formula, space group, system, method, average volume per atom [Å^3/atom], expt.
V2BiLiO7, C2, uniaxially strained by +1.6% along [001], MACE-MPA-0 (machine-learned potential), 14.9, -
nickelous oxide, R-3m, uniaxially strained by -2.4% along [0001], rigid-ion Morse (force field), 9.1, unstrained NiO (Fm-3m): volume 9.08 Å³/atom (diffraction)